- Bi4CdSe7 in P21/m, temperature: 300: r²SCAN+rVV10 lattice thermal conductivity in its best direction at 300 K by the Boltzmann equation in r2SCAN 0.86 W/(m K), mean lattice thermal conductivity with one isotope of each element at 300 K by the Boltzmann equation in r2SCAN 0.57 W/(m K), share of the heat-carrying phonons' scattering that is by four-phonon collisions at 300 K by the Boltzmann equation in r2SCAN 15.4 %, free path beyond which half of the heat is carried at 300 K by the Boltzmann equation in r2SCAN 3.8 nm, lattice thermal conductivity along a at 300 K by the Boltzmann equation in r2SCAN 0.34 W/(m K), lattice thermal conductivity along b at 300 K by the Boltzmann equation in r2SCAN 0.86 W/(m K)
- CuAl2AsSe2 in I-4m2: r2SCAN lattice thermal conductivity in its best direction at 300 K by the Boltzmann equation in r2SCAN 9.89 W/(m K)
- BeHgSi2As4 in I-4: r2SCAN lattice thermal conductivity in its best direction at 300 K by the Boltzmann equation in r2SCAN 9.78 W/(m K)
- AgAlGeTe4 in I-4: r²SCAN+rVV10 lattice thermal conductivity in its best direction at 300 K by the Boltzmann equation in r2SCAN 2.50 W/(m K)
- Cu2ZnGeTeS3 in Cm: r2SCAN lattice thermal conductivity in its best direction at 300 K by the Boltzmann equation in r2SCAN 7.53 W/(m K)
- Mg2GeSe4 in Pnma: r²SCAN+rVV10 lattice thermal conductivity in its best direction at 300 K by the Boltzmann equation in r2SCAN 4.13 W/(m K)
- SrZnB2O5 in C2: r2SCAN lattice thermal conductivity in its best direction at 300 K by the Boltzmann equation in r2SCAN 4.16 W/(m K), mean lattice thermal conductivity with one isotope of each element at 300 K by the Boltzmann equation in r2SCAN 3.03 W/(m K), share of the heat-carrying phonons' scattering that is by four-phonon collisions at 300 K by the Boltzmann equation in r2SCAN 17.5 %, free path beyond which half of the heat is carried at 300 K by the Boltzmann equation in r2SCAN 22.0 nm, lattice thermal conductivity along a at 300 K by the Boltzmann equation in r2SCAN 4.15 W/(m K), lattice thermal conductivity along b at 300 K by the Boltzmann equation in r2SCAN 2.70 W/(m K)
- ordered AlSb0.25As0.75 in P-43m: r²SCAN+rVV10 lattice thermal conductivity in its best direction at 300 K by the Boltzmann equation in r2SCAN 52.79 W/(m K), rise in the lattice thermal conductivity in r2SCAN with dispersion forces at 300 K with one isotope of each element 1.66 %
- defect chalcopyrite zinc aluminum selenide: r2SCAN lattice thermal conductivity in its best direction at 300 K by the Boltzmann equation in r2SCAN 10.68 W/(m K)
- Ca2Ni3O8 in C2/m: r2SCAN lattice thermal conductivity in its best direction at 300 K by the Boltzmann equation in r2SCAN 23.15 W/(m K)
- YBiO3 in R3c: r2SCAN lattice thermal conductivity in its best direction at 300 K by the Boltzmann equation in r2SCAN 3.42 W/(m K)
- NdBiO3 in R3c: r2SCAN lattice thermal conductivity in its best direction at 300 K by the Boltzmann equation in r2SCAN 3.32 W/(m K)
- SrGa2Sb2 in P2/m: r2SCAN lattice thermal conductivity in its best direction at 300 K by the Boltzmann equation in r2SCAN 4.46 W/(m K)
- NdMoO4Br in P-1: r2SCAN lattice thermal conductivity in its best direction at 300 K by the Boltzmann equation in r2SCAN 1.44 W/(m K)
- ordered ZnSe0.8S0.2 in R3m: r2SCAN lattice thermal conductivity in its best direction at 300 K by the Boltzmann equation in r2SCAN 15.57 W/(m K)
- AlSiTe3 in P-31m: r²SCAN+rVV10 lattice thermal conductivity in its best direction at 300 K by the Boltzmann equation in r2SCAN 6.56 W/(m K)
- Cu2CdSiSe3S in Cm: r2SCAN lattice thermal conductivity in its best direction at 300 K by the Boltzmann equation in r2SCAN 3.49 W/(m K)
- neodymium orthoarsenate (NdAsO4) in I4_1/a: r2SCAN lattice thermal conductivity in its best direction at 300 K by the Boltzmann equation in r2SCAN 9.42 W/(m K)
- monoclinic lanthanum orthoniobate: r2SCAN lattice thermal conductivity in its best direction at 300 K by the Boltzmann equation in r2SCAN 3.41 W/(m K)
- MgBe2Se3 in Cmc2_1, temperature: 300: r2SCAN lattice thermal conductivity in its best direction at 300 K by the Boltzmann equation in r2SCAN 21.14 W/(m K), mean lattice thermal conductivity with one isotope of each element at 300 K by the Boltzmann equation in r2SCAN 22.48 W/(m K), share of the heat-carrying phonons' scattering that is by four-phonon collisions at 300 K by the Boltzmann equation in r2SCAN 6.8 %, free path beyond which half of the heat is carried at 300 K by the Boltzmann equation in r2SCAN 188.2 nm, lattice thermal conductivity along a at 300 K by the Boltzmann equation in r2SCAN 18.37 W/(m K), lattice thermal conductivity along b at 300 K by the Boltzmann equation in r2SCAN 20.97 W/(m K)
- Ag2BeSiTe4 in I-4: r²SCAN+rVV10 lattice thermal conductivity in its best direction at 300 K by the Boltzmann equation in r2SCAN 1.57 W/(m K)
- ZnSnAsP in Cc, temperature: 300: r²SCAN+rVV10 lattice thermal conductivity in its best direction at 300 K by the Boltzmann equation in r2SCAN 25.02 W/(m K), mean lattice thermal conductivity with one isotope of each element at 300 K by the Boltzmann equation in r2SCAN 23.76 W/(m K), share of the heat-carrying phonons' scattering that is by four-phonon collisions in r2SCAN with dispersion forces at 300 K 10.1 %, free path beyond which half of the heat is carried at 300 K by the Boltzmann equation in r2SCAN 557.6 nm, lattice thermal conductivity along a at 300 K by the Boltzmann equation in r2SCAN 22.64 W/(m K), lattice thermal conductivity along b at 300 K by the Boltzmann equation in r2SCAN 21.25 W/(m K) [observed: ZnSnAsP (alloy, I-42d): thermal conductivity 2.3 W/(m K) (300 K, flash thermal diffusivity)]
- Ba2NdAlO5 in P2_1: r2SCAN lattice thermal conductivity in its best direction at 300 K by the Boltzmann equation in r2SCAN 1.02 W/(m K)
- Sr3Si2As4 in C2/c: r²SCAN+rVV10 lattice thermal conductivity in its best direction at 300 K by the Boltzmann equation in r2SCAN 4.40 W/(m K)
- kesterite Cu2BeSnS4, temperature: 300: r²SCAN+rVV10 lattice thermal conductivity in its best direction at 300 K by the Boltzmann equation in r2SCAN 7.69 W/(m K), mean lattice thermal conductivity with one isotope of each element at 300 K by the Boltzmann equation in r2SCAN 7.72 W/(m K), share of the heat-carrying phonons' scattering that is by four-phonon collisions at 300 K by the Boltzmann equation in r2SCAN 12.6 %, free path beyond which half of the heat is carried at 300 K by the Boltzmann equation in r2SCAN 142.0 nm, lattice thermal conductivity along a at 300 K by the Boltzmann equation in r2SCAN 7.69 W/(m K), lattice thermal conductivity along b at 300 K by the Boltzmann equation in r2SCAN 7.69 W/(m K)
- SrWN3 in P2_1/c, temperature: 300: r2SCAN lattice thermal conductivity in its best direction at 300 K by the Boltzmann equation in r2SCAN 4.32 W/(m K), mean lattice thermal conductivity with one isotope of each element at 300 K by the Boltzmann equation in r2SCAN 3.42 W/(m K), share of the heat-carrying phonons' scattering that is by four-phonon collisions at 300 K by the Boltzmann equation in r2SCAN 7.3 %, free path beyond which half of the heat is carried at 300 K by the Boltzmann equation in r2SCAN 15.5 nm, lattice thermal conductivity along a at 300 K by the Boltzmann equation in r2SCAN 3.00 W/(m K), lattice thermal conductivity along b at 300 K by the Boltzmann equation in r2SCAN 2.92 W/(m K)
- Cu2Ta4O11 in C2/c: r2SCAN lattice thermal conductivity in its best direction at 300 K by the Boltzmann equation in r2SCAN 2.08 W/(m K)
- ordered Mg0.75Zn0.25Te in P-43m: r²SCAN+rVV10 lattice thermal conductivity in its best direction at 300 K by the Boltzmann equation in r2SCAN 11.02 W/(m K)
- ordered Cd0.5Zn0.5SnAs2 in I-4: r²SCAN+rVV10 lattice thermal conductivity in its best direction at 300 K by the Boltzmann equation in r2SCAN 10.17 W/(m K)
- CdAlSbS in R3m: r²SCAN+rVV10 lattice thermal conductivity in its best direction at 300 K by the Boltzmann equation in r2SCAN 10.56 W/(m K)
- delafossite YCuO2 in R-3m: r2SCAN lattice thermal conductivity in its best direction at 300 K by the Boltzmann equation in r2SCAN 24.83 W/(m K)
- arsenopyrite-type FeAsTe: r²SCAN+rVV10 lattice thermal conductivity in its best direction at 300 K by the Boltzmann equation in r2SCAN 21.40 W/(m K)